Calculated properties

We ran PBEsol+DMFT on CoHfF<sub>6</sub> (space group R-3) and found that its maximum long-time d-shell magnetic moment in the paramagnetic phase is 2.922 μB and its highest instantaneous on-site magnetic moment of the d electrons is 2.935 μB.
We ran DD-RSH-CAM on CH<sub>5</sub>NS<sub>2</sub> (space group Pc) (under 4 GPa) and found that its calculated direct band gap is 3.487 eV.
When KAgO<sub>2</sub> (space group Pmmm) (ε<sub>biax</sub> = -3% in the (001) plane) is calculated with DFT-PBEsol, the volume is 14.9 Å3/atom.
We ran N12-SX on Tl<sub>2</sub>CdTe<sub>2</sub> (space group P2<sub>1</sub>/m) and found that its calculated direct band gap is 0.500 eV.
We ran PET-OMat-S (machine-learned potential) on Nb<sub>3</sub>Sb<sub>2</sub> (space group R-3m) (under 4 GPa) and found that its volume is 20.9 Å3/atom.
When Sc<sub>5</sub>IrIn<sub>4</sub> (space group P4/mmm) (ε<sub>biax</sub> = +1% in the (001) plane) is calculated with SCAN+rVV10, the calculated VBM–CBM gap is 0.00 eV.
We ran r2SCAN+D3(BJ) on TiS<sub>2</sub> (space group R-3m) and found that its calculated direct band gap is 0.627 eV.
When ReRh<sub>5</sub>Ni<sub>2</sub> (space group I4/mmm) is calculated with DFT-r2SCAN, the heat of formation is -0.02 eV atom⁻¹.
When CrSn<sub>3</sub> (space group I4/mmm) is calculated with DFT-r2SCAN (remark: doubtful: differences from other cells or methods may come from unequal k-meshes, smearings or other settings), the maximum local spin moment is 4.328 μB.
We ran BLYP on Ti<sub>2</sub>Ru<sub>2</sub>CoCuAl<sub>2</sub> (space group P-4m2) (P-4m2-ordered, unlike-pair fraction 67%) and found that its electronic density of states near the Fermi level (within about 0.4 eV) is 0.425 states/eV per atom.
We ran DFT-HSE06 on stannite-type Cu<sub>2</sub>ZnSnSe<sub>4</sub> (strained +6.75% in shear between [110] and [001]) and found that its calculated direct band gap is 0.517 eV. In experiments on unstrained Cu2ZnSnSe4 (I-4), the band gap is 1.0 eV.
We ran DFT-PBEsol on Co<sub>2</sub>Ag<sub>2</sub>CuIr (space group C2/m) and found that its frequency of the lowest Γ-point optical mode (negative values denote imaginary frequencies) is 34.88 1/cm.
We ran MACE-MPA-0+D3(BJ) (machine-learned potential) on C16H8Br2N2O2 (space group P21/c) and found that its frequency of the lowest Γ-point optical mode (negative values denote imaginary frequencies) is 39.20 1/cm.
We ran DFT-HSE06 on CsRbOsO4 (space group I-4) and found that its calculated VBM–CBM gap is 2.53 eV.
We ran PET-OMat-S (machine-learned potential) on Mg<sub>2</sub>Cd<sub>3</sub>ZnS<sub>6</sub> (space group P2/m) (uniaxial [001] strain of -3%) and found that its volume is 19.6 Å3/atom.
When SrAg<sub>4</sub>Zn (space group P-6m2) (ε<sub>biax</sub> = +1% in the (0001) plane) is calculated with DFT (LDA), the strain energy is 1.324 meV atom⁻¹ and the direction-averaged in-plane stress σ<sub>ip</sub> (positive for tension) is 1.178 GPa.
We ran BEEF-vdW on LaCuZnGe<sub>2</sub> (space group I-4m2) and found that its electronic density of states near the Fermi level (within about 0.2 eV) is 0.474 states/eV per atom.
When Zr<sub>2</sub>Ir<sub>3</sub>CuSi<sub>4</sub> (space group P-4m2) is calculated with HSEsol, the calculated VBM–CBM gap is 0.00 eV.
When Mg3CdPbO6 (space group R3m) is calculated with DFT-PBEsol, the electronic density of states near the Fermi level (within about 0.4 eV) is 0.410 states/eV per atom.
We ran PET-OMAD-S (machine-learned potential) on Zr<sub>5</sub>TaGe<sub>4</sub> (space group P4/m) (biaxially strained by +2% in the (001) plane, cell otherwise fixed) and found that its strain energy is 13.58 meV atom⁻¹ and its direction-averaged in-plane stress σ<sub>ip</sub> (positive for tension) is 5.648 GPa.
When Mo<sub>3</sub>InO<sub>9</sub> (space group P6mm) ([0001] axis strained by +3.6%, remaining dimensions unchanged) is calculated with vdW-DF-cx, the net spin moment is 0.05 μB per atom.
When NbSn (space group I4/mmm) (uniaxial [001] strain of +0.8%) is calculated with DFT-r2SCAN, the unit-cell parameter a is 3.455 Å, the unit-cell edge length c is 15.19 Å, the density is 7.752 g/cm^3, the average nearest-neighbor distance is 2.881 Å, the distance from tin to the closest atom in its first coordination shell is 2.921 Å and the maximum first-shell bond length around tin is 3.053 Å.
We ran EAM (force field) on WNi<sub>4</sub>Al<sub>3</sub> (space group I4/mmm) (uniaxial [001] strain of +2%) and found that its strain energy is 0.645 meV atom⁻¹ and its applied uniaxial stress (σ > 0 for tension) is 0.704 GPa.
We ran DFT (LDA) on Ca<sub>3</sub>CdO<sub>4</sub> (space group Pmmm) and found that its median of the energy distribution of optical transitions is 7.636 eV.
When ZrPt<sub>2</sub>SSe<sub>5</sub> (space group P3m1) is calculated with vdW-DF-cx, the calculated VBM–CBM gap is 0.00 eV.
When TiZr<sub>2</sub>C<sub>2</sub> (space group Immm) (ε<sub>biax</sub> = +1% in the (001) plane) is calculated with DFT-HSE06, the electronic density of states near the Fermi level (within about 0.2 eV) is 0.394 states/eV per atom, the strain energy is 3.847 meV atom⁻¹ and the direction-averaged in-plane stress σ<sub>ip</sub> (positive for tension) is 4.206 GPa.
We ran B1WC on HfRuI<sub>6</sub> (space group P-31m) and found that its calculated direct band gap is 2.397 eV.
We ran N12 on CeIrCoSi2 (space group F222) and found that its net spin moment is 0.16 μB per atom.
We ran DFT-r2SCAN on In<sub>2</sub>Bi<sub>3</sub>Sb (space group P-6m2) ([0001] axis strained by -4.5%, remaining dimensions unchanged) (remark: doubtful: the k-mesh, or the interpolation on it, may be too coarse) and found that its electronic density of states near the Fermi level (within about 0.2 eV) is 0.457 states/eV per atom, its strain energy is 20.29 meV atom⁻¹ and its applied uniaxial stress (σ > 0 for tension) is -5.616 GPa.
We ran DFT-PBEsol on Gd<sub>2</sub>Zn<sub>2</sub>In (space group P4/mbm) (in the Gd<sub>2</sub>Cu<sub>2</sub>In lattice) and found that its net spin moment is 3.00 μB per atom.
When AlBNAs (space group P3m1) (on the lattice of AlBNP) is calculated with rVV10, the electronic density of states near the Fermi level (within about 0.4 eV) is 0.209 states/eV per atom.
We ran DFT-PBEsol on Si4CSn3 (space group Cm) and found that its heat of formation is 0.35 eV atom⁻¹.